hybrid DFT (HSE06) predicts that CdPbSe2 in P3m1 (under an applied pressure of 4 GPa) has a unit cell dimension a of 4.238 Å, a c-axis length of 23.77 Å, a crystallographic density Dx of 6.436 g/cm3, a mean NN distance of 2.696 Å, a d_min(Cd–first shell) of 2.580 Å and a largest Cd–ligand distance in the first coordination shell of 2.646 Å.
HSE06+D3 predicts that C5H3ClN2O2 in P1 (under an applied pressure of 4 GPa) has a unit cell dimension a of 3.474 Å, a b-axis length of 5.569 Å, a c-axis length of 6.766 Å, a crystallographic density Dx of 2.073 g/cm3 and a mean NN distance of 1.221 Å. Measurements on C5H3ClN2O2 (P1) find a = 3.76, b = 5.864, c = 7.019 Å (single crystal, 100 K, single-crystal X-ray diffraction, on the paper's own axes).
hybrid DFT (HSE06) predicts that V2Sr3O8 in R-3m (under biaxial strain of -1% in the (10-10) plane) has a unit cell dimension a of 5.670 Å, a c-axis length of 19.86 Å, a crystallographic density Dx of 4.484 g/cm3, a mean NN distance of 1.871 Å, a d_min(O–first shell) of 1.677 Å and a largest O–ligand distance in the first coordination shell of 1.711 Å. In the lab, unstrained V2Sr3O8 (trigonal R-3m) shows a = 5.622, c = 20.115 Å (300 K, powder XRD).
DFT (r2SCAN) gives SnIn4Se8 in R3m (ε_[1-100] = -1.5%, uniaxial) a unit cell dimension a of 7.891 Å, a c-axis length of 19.51 Å, a crystallographic density Dx of 5.660 g/cm3, a mean NN distance of 2.646 Å, a d_min(Sn–first shell) of 2.649 Å and a largest Sn–ligand distance in the first coordination shell of 2.843 Å.